Calculated properties

Crystal	Symmetry	Case	observed	Functional	Remark	Heat of formation [eV/atom]
trigonal Pt₂Si₃	P-3m1	-	-	GGA-PBEsol	-	-0.40
cubic RuNiPtAl	F-43m	-	-	PET-OMat-S (machine-learned potential)	-	-0.21
NbCo3Al2	P4/mmm	-	-	SevenNet-0 (machine-learned potential)	-	-0.47
trigonal CGeSi	P-3m1	-	-	MS2	doubtful: it includes the strain energy of another functional's geometry	1.30
SnAl2O4	Cmcm	-	-	GGA-PBEsol	-	-2.32
W4IrPt3	Fmm2	-	-	AM05	doubtful: it includes the strain energy of another functional's geometry	-0.28
Pb6Si3C	R3m	-	-	GGA-PBEsol	-	0.73
Ti3MoSi4	Pm	-	-	LAK	doubtful: it includes the strain energy of another functional's geometry	-0.59
triclinic C₁₈H₁₀S₄	P-1	-	-	r²SCAN+D3(BJ)	-	0.01
monoclinic Sr₂PbO₄	P2₁/c	-	Sr2PbO4 (Pbam): formation enthalpy = -1565 kJ/mol (powder, 298.15 K, isoperibol solution calorimetry in 6M HCl)	GGA-PBEsol	-	-2.05
Sr4SnS5	I4/m	-	-	PET-MAD-S 1.6 (machine-learned potential)	-	-2.08
rhombohedral BeZn₅S₄Te₂	R3	-	-	SCAN	doubtful: it includes the strain energy of another functional's geometry	-0.74
Sn4SSeTe2	C2/m	-	-	GGA-PBEsol	-	-0.35
monoclinic Mo₅Ni₂	C2/m	-	-	PET-OMat-S (machine-learned potential)	-	0.18
tetragonal Ti₂NbGa₂	P4/mbm	-	-	GGA-PBEsol	-	-0.42
orthorhombic AuAg₄NiSn₂	Amm2	-	-	r2SCAN meta-GGA	doubtful: it includes the strain energy of another functional's geometry	0.06
cubic CsTaCl₆	F-43m	-	CsTaCl6 (phase not stated): formation enthalpy = -1410 kJ/mol (single crystal, 298 K)	GGA-PBEsol	-	-1.65
trigonal AgLi₂IrH₆	P-3m1	-	-	RPA@r²SCAN	-	-0.23
Rh3Zn2Sb	P-3m1	-	-	PET-OMAD-S (machine-learned potential)	-	-0.45
monoclinic Fe₂CoNi₃	P2/m	-	-	r2SCAN meta-GGA	-	-0.09
tetragonal Ti₅MoRu₄	P4/mmm	-	-	HSE06 hybrid DFT	-	-0.81
monoclinic LaBiO₃	C2/m	-	-	WC	-	-2.41
cubic BiI	F-43m	-	BiI (C2/m): formation enthalpy = -13.33 kcal/mol (298 K)	rev-vdW-DF2	-	0.38
Sr2MnNbO6	Fm-3m	started as Fm-3m	-	AM05	doubtful: it includes the strain energy of another functional's geometry	-2.60
hexagonal MgAl₂P₂	P6₃/mmc	-	-	GGA-PBEsol	-	-0.45
orthorhombic Fe₅CoAl₂	Pbam	-	-	r2SCAN meta-GGA	-	-0.21
triclinic YTiAu₆	P1	P1 atomic arrangement with 50% mixed pairs	-	HSE06 hybrid DFT	doubtful: it includes the strain energy of another functional's geometry	-0.50
trigonal HfPtSe₂Te₂	P3m1	-	-	HSE06+D3(BJ)	doubtful: it includes the strain energy of another functional's geometry	-0.82
monoclinic TiTa₃SSe₇	Pm	-	-	r²SCAN+D3(BJ)	-	-1.01
monoclinic TaTiNb₁₆	C2/m	-	-	MACE-MPA-0 (machine-learned potential)	-	0.00
Ti3NbRu3Co	P4mm	-	-	r2SCAN meta-GGA	-	-0.64
Hf2ZrSiO8	Cmm2	-	-	r2SCAN meta-GGA	-	-3.50